DFT results

| Formula | Symmetry | Case | Method | Remark | Result | lab value |
|---|---|---|---|---|---|---|
| SrV2TlO6 | P4/mmm | - | PBE+U | - | a 5.519 angstrom; lattice constant c 3.930 angstrom | - |
| SnGeSe2 | R-3m | +2.4% uniaxial strain along [11-20] | PET-OMat-S (machine-learned potential) | - | atomic volume 25.4 A^3/atom | - |
| Au₄In₇Sn | P4̄3m | - | MACE-MPA-0 (machine-learned potential) | - | formation energy -0.24 eV atom⁻¹ | - |
| α-cadmium sulfate | - | +1.5% (001) biaxial strain | PET-OMAD-S (machine-learned potential) | - | atomic volume 12.5 A^3/atom | unstrained CdSO4 (Pmn21): volume = 12.12 Å³/atom (diffraction) |
| pyrite-type RuS2 | Pa-3 | - | r2SCAN | - | harmonic mean of the directional hole effective masses 0.975 mₑ | - |
| hexagonal close-packed strontium | - | - | PBE | - | basal-plane ρλ 40.23 10⁻¹⁶ Ω m²; ρλ figure of merit for c-axis transport 18.61 10⁻¹⁶ Ω m² | - |
| iron monosilicide | P2₁3 | lattice fixed to that of RuSi | CHGNet 0.3.0 (machine-learned potential) | - | elastic constant C11 113.4 GPa; elastic constant C12 121.8 GPa; elastic constant C44 57.64 GPa | unstrained FeSi (P213): C11 = 316.7 GPa (single crystal, 300 K), C12 = 105.8 GPa (single crystal, 6.5 K, ultrasonic pulse-echo), C44 = 139.2 GPa (single crystal, 6.5 K, ultrasonic pulse-echo) |
| CdHgC₂S₆ | R3̄ | - | PBE | doubtful: the gap is so narrow that the bands may be inverted | electron effective mass 0.39 mₑ | - |
| NiAs-type chromium monotelluride | P6₃/mmc | +1% uniaxial strain parallel to [112̄0] | r2SCAN | - | electronic density of states near the Fermi level (within about 0.2 eV) 0.363 states/eV per atom; Fermi velocity averaged over the Fermi surface 4.158 10⁵ m/s; spin polarisation of the electronic states near the Fermi level 99.86 %; highest spin magnetic moment among all atomic sites 3.852 Bohr magnetons; E_strained − E_unstrained 0.309 meV per atom; uniaxial stress (+ tensile, − compressive) 0.439 GPa | unstrained CrTe (NiAs type, P63/mmc): ordered moment = 2.45 μB (for Cr) |
| GeSi₁₁ | Pmm2 | - | r2SCAN | - | a 3.860 angstrom; unit cell dimension b 11.59 angstrom; lattice constant c 5.451 angstrom; volumetric mass density 2.600 g/cm^3; mean nearest-neighbour distance 2.357 angstrom | - |
| HfSi₂O₆ | C2 | - | PBE | without LO-TO splitting | top zone-centre optical mode 1066 1/cm | - |
| ordered Hf₀.₅Zr₀.₅O₂ | P4̄m2 | lattice fixed to that of HfTiO₄ | PBE | - | mean nearest-neighbour distance 2.048 angstrom; avg. NN distance at the Zr site (4 neighbors) 2.054 angstrom | - |
| Ba2SnPbO6 | P4/mmm | - | r2SCAN | - | atomic volume 14.9 A^3/atom | - |
| InAl₂As₂Sb | P3m1 | - | vdW-DF-cx | - | formation energy -0.28 eV atom⁻¹ | - |
| Li₄CuAsF₃ | P6/mmm | - | r2SCAN | - | electronic density of states near the Fermi level (within about 0.2 eV) 0.448 states/eV per atom | - |
| ordered Zr₀.₅Ti₀.₅N | P4/mmm | +0.5% uniaxial strain parallel to [001] | PET-OMat-S (machine-learned potential) | - | atomic volume 11.1 A^3/atom | - |
| BiSb₃S₆ | - | atomically thin sheet, -0.8% equibiaxial in-plane strain | LDA | - | electron affinity (EA) 5.26 eV | - |
| Ti₃VAl₂C₂ | P3m1 | -1% (0001) biaxial strain | PBEsol | - | electronic density of states near the Fermi level (within about 0.2 eV) 0.400 states/eV per atom; E_strained − E_unstrained 2.651 meV per atom; average in-plane stress (tensile positive) -3.402 GPa | - |
| Mg2SnSiN4 | I-4 | - | WC | - | electron effective mass 0.27 mₑ | - |
| RuNiCuAl₃ | Amm2 | - | PBEsol | - | electronic density of states near the Fermi level (within about 0.2 eV) 0.412 states/eV per atom | - |
| In₄TeSeS₂ | Pm | -2.25% (001) biaxial strain | PBEsol | - | a 4.498 angstrom; unit cell dimension b 4.019 angstrom; lattice constant c 11.10 angstrom; volumetric mass density 6.042 g/cm^3; mean nearest-neighbour distance 2.608 angstrom; distance from tellurium to the closest atom in its first coordination shell 2.824 angstrom | - |
| ordered In₀.₅Ga₀.₅N | P3m1 | - | HSE06 | - | calculated electronic band gap 1.45 eV | In0.5Ga0.5N (alloy, wurtzite, P63mc): band gap = 1.75 eV (film, 295 K, optical absorption) |
| Sr₂MgIrO₆ | Fm3̄m | -3.6% biaxial (001) strain at constant perpendicular cell length | PBE | not the ground state | total magnetic moment per atom 0.14 μB/atom | - |
| GaTe | R3m | - | PET-MAD-S 1.6+D3(BJ) (machine-learned potential) | - | lowest optical phonon frequency at Γ (imaginary shown as negative) 48.45 1/cm | - |
| Pb₂ZrRuO₆ | P4mm | at 7.5 GPa | revTPSS | - | electronic density of states near the Fermi level (within about 0.2 eV) 0.267 states/eV per atom; spin polarisation of the electronic states near the Fermi level -43.83 %; highest spin magnetic moment among all atomic sites 1.231 Bohr magnetons | - |
| ZrMnAuIn | P4mm | - | PET-OMat-S (machine-learned potential) | - | lowest optical phonon frequency at Γ (imaginary shown as negative) 82.17 1/cm | - |
| cesium bromide | Fm3̄m | lattice fixed to that of RbBr | HSE06 | - | calculated electronic band gap 5.91 eV | unstrained CsBr (Pm-3m): band gap = 7.5 eV (mean value) |
| WMo₃S₆Se₂ | P3m1 | +1.5% (0001) biaxial strain | GFN1-xTB (tight binding) | doubtful: it relaxed to a cell whose proportions differ from the given one's by over 8% | atomic volume 18.5 A^3/atom | - |
| ordered MgS₀.₅Se₀.₅ | P4̄m2 | -1% (001) biaxial strain | GW (G0W0 from LDA) | - | calculated electronic band gap 4.03 eV | - |
| β-magnesium chloride | P3̄m1 | - | PBEsol+D3 | - | atomic volume 21.7 A^3/atom | volume = 22.68 Å³/atom (diffraction) |
| TiGeO4 | F-43m | - | MS2 | doubtful: it includes the strain energy of another functional's geometry | formation energy -2.33 eV atom⁻¹ | - |
| W₃TiSe₅Te₃ | P3m1 | - | LDA | - | atomic volume 21.6 A^3/atom | - |